DFT results

According to r2SCAN, Br6 Cd1 Rb1 Y1 (No. 149) has a volume of 38 Å³ per atom.
According to r²SCAN+SOC, Ag2 Al2 La1 (No. 139) (cell parameters taken from LaAg₂Sn₂) has a density of states within about 0.2 eV of the Fermi level of 0.790 states/eV per atom.
At the optB88-vdW level, Cd1 Mg1 Te4 Zn2 (No. 38) shows a volume of 33 Å³ per atom.
According to r2SCAN, Al1 Ta1 (No. 198) has a volume of 17 Å³ per atom.
According to r2SCAN, Li2 Pb1 (No. 63) has a calculated band gap of 0.0 eV.
At the PBEsol level, L12 TiRh₃ (-1.5% axial strain in the [111] direction) shows a density of states within about 0.2 eV of the Fermi level of 0.896 states/eV per atom, a mean Fermi velocity of 4.146 10⁵ m/s, an energy relative to the unstrained cell of 4.572 meV/atom and a uniaxial stress, positive in tension of -7.205 GPa.
At the PET-OMat-S+D3(BJ) (machine-learned potential) level, Se2 Te1 (No. 5) (uniaxial strain ∥ [010]: -3%, transverse dimensions constant) (remark: doubtful: it relaxed to a cell whose proportions differ from the given one's by over 8%) shows an energy relative to the unstrained cell of 4.046 meV/atom and a uniaxial stress, positive in tension of -1.576 GPa.
According to r2SCAN, Al1 Co1 Ni1 Rh1 (No. 47) has a net moment of 0.7 μB per atom.
At the rev-vdW-DF2 level, ordered Sn₀.₁₂₅Si₀.₈₇₅ (No. 121) (-1% (001) biaxial strain) shows a calculated smallest direct gap of 0.648 eV.
According to HSE06+D3(BJ), zirconium triselenide (No. 11) (+3% (001) biaxial strain) has a calculated smallest direct gap of 1.334 eV, an energy relative to the unstrained cell of 16.81 meV/atom and a mean in-plane stress, positive in tension of 3.747 GPa.
According to r2SCAN, PbO2 (C2/m) (at 12 GPa) has a calculated band gap of 0.0 eV. Experimentally, PbO2 (β, P42/mnm) at ambient pressure has an optical gap of 1.7 eV.
At the PET-OMat-S (machine-learned potential) level, Na1 P2 Rb1 Zn2 (No. 99) shows a lowest optical phonon at the zone centre (negative if imaginary) of 68.98 cm⁻¹.
According to PET-OMat-S+D3(BJ) (machine-learned potential), As1 Ca4 O1 Sb1 (No. 107) has a shear modulus (Hill average) of 38.60 GPa, a Young's modulus (Hill average) of 93.64 GPa, an elastic constant C11 of 117.0 GPa, an elastic constant C12 of 30.02 GPa, an elastic constant C13 of 27.85 GPa and an elastic constant C33 of 88.45 GPa.
At the PBEsol+SOC level, Au1 Ti1 Zn1 (No. 164) (cell parameters taken from TiRhZn) shows a calculated band gap of 0.0 eV.
According to PET-OMat-S (machine-learned potential), magnesium orthogermanate (No. 74) (+1% axial strain in the [001] direction) (remark: without LO-TO splitting) has a top optical phonon of 749 cm⁻¹. Experiment gives unstrained Mg2GeO4 (Fd-3m) a highest zone-centre phonon of 777 cm⁻¹ (powder, Raman).
At the rVV10 level, F4 N2 V1 (No. 2) (remark: without LO-TO splitting) shows a top optical phonon of 2321 cm⁻¹.
According to PBEsol, ordered Mg₀.₅Zn₀.₅Lu (No. 123) (cell parameters taken from MgLa₂Zn) has a lowest optical phonon at the zone centre (negative if imaginary) of 57.58 cm⁻¹, a resistivity from phonons at 300 K (in the basal plane) of 44.77 μΩ cm, a resistivity from phonons at 300 K (along c) of 43.04 μΩ cm, an electron-phonon coupling constant λ of 0.532 and an electrons' mean free path at 300 K of 3.664 nm.
According to HSE06, Ag1 Ca2 Co3 (No. 166) has a volume of 19 Å³ per atom.
At the PBEsol+DMFT level, Rh3 Zr1 (No. 221) (cell parameters taken from TiRh₃) shows a largest lasting moment of a d shell in the paramagnet of 0.038 μB, a largest instantaneous moment of a d shell of 1.239 μB and a mass enhancement of the quasiparticles of 1.098.
According to SCAN, Al1 Ga1 N4 Y2 (No. 82) has a hole mass (harmonic mean over directions) of 1.220 m_e.
According to r²SCAN+rVV10, Fe1 Sb1 Zn1 (No. 129) (remark: doubtful: a missing or small moment may come from starting with too little spin, or none) has a volume of 16 Å³ per atom.
According to PBEsol, Ni2 V3 (No. 139) (+1% axial strain in the [001] direction) (remark: without LO-TO splitting) has a top optical phonon of 306 cm⁻¹.
At the LDA level, Au1 Ba1 H3 (No. 160) shows a lowest optical phonon at the zone centre (negative if imaginary) of 83.44 cm⁻¹.
At the r2SCAN level, Ag2 F5 Sc1 (No. 71) shows a density of 5.116 g/cm³, a mean distance to the nearest neighbour of 2.119 Å, a lattice constant a of 4.022 Å, a lattice constant b of 5.645 Å, a lattice constant c of 10.17 Å and a mean distance from the Sc site to its 6 nearest neighbours of 2.008 Å.
At the MACE-MPA-0 (machine-learned potential) level, titanium monoarsenide (No. 187) shows a volume of 17 Å³ per atom.
At the M08-HX level, As1 Ga4 P2 Sb1 (No. 111) (cell parameters taken from In₄P₂AsSb) shows a calculated band gap of 2.2 eV.
According to PET-OMat-S+D3(BJ) (machine-learned potential), Br4 Cs1 K2 Rb1 (No. 10) has an energy of formation of -2.0 eV per atom.
At the PBEsol level, O6 S1 Sb2 (No. 15) (-0.75% (010) biaxial strain) shows a volume of 13 Å³ per atom.
According to PBEsol, C1 N5 Zr6 (No. 155) (remark: without LO-TO splitting) has a top optical phonon of 592 cm⁻¹.
According to PBEsol, tungstic oxide (No. 113) (+0.75% (001) biaxial strain) (remark: without LO-TO splitting) has a top optical phonon of 1030 cm⁻¹.
At the r2SCAN level, Na1 S2 Tl1 Zn1 (No. 12) (cell parameters taken from NaTlCdS₂) shows a mean distance to the nearest neighbour of 2.597 Å and a mean distance from the Zn site to its 4 nearest neighbours of 2.442 Å.
At the HSE06 level, MnFe5P (P4/mmm) (remark: doubtful: the cell isn't fully relaxed) shows a volume of 14 Å³ per atom.